Simulation summary

Calculations on karrooite (magnesium dititanate) [Cmcm] with LDA yield a unit-cell edge length a of 3.700 angstrom, a cell length b of 9.622 angstrom, a c lattice constant of 9.884 angstrom, a volumetric mass density of 3.776 g cm⁻³, a mean NN distance of 1.873 angstrom and a mean bond length at the Ti site for 6-fold coordination of 1.955 angstrom. In the lab, it shows a = 3.739, b = 9.719, c = 10.016 Å (powder XRD, on the paper's own axes) and a density of 3.58 g/cm³.

With GGA-PBEsol, we obtain for Ni3Al5 [C2/m] a unit-cell edge length a of 9.319 angstrom, a cell length b of 5.416 angstrom and a c lattice constant of 4.399 angstrom.

Calculations on CHfNNb [R3m] with LDA yield a unit-cell edge length a of 3.148 angstrom and a c lattice constant of 15.49 angstrom.

Calculations on ordered Si₀.₇₅Ge₀.₂₅ [Imm2] with r²SCAN yield a unit-cell edge length a of 3.868 angstrom, a cell length b of 12.78 angstrom and a c lattice constant of 6.698 angstrom.